hafnium cobalt platinum germanide Hf3Co2PtGe3 [#38] by r²SCAN → volume 15 Å³ per atom
Sr-Ni-In compound SrNi2In2 [#12] by MACE-MPA-0 (machine-learned potential) → volume 22 Å³ per atom
barium nickel oxide BaNiO2 [#63] by r2SCAN+rVV10 → volume 15 Å³ per atom; vs experiment: volume 15.66 Å³/atom (diffraction)
Ta [Fd-3m] by LDA → volume 18 Å³ per atom; vs experiment: Ta (P-421m): volume 18.41 Å³/atom (diffraction)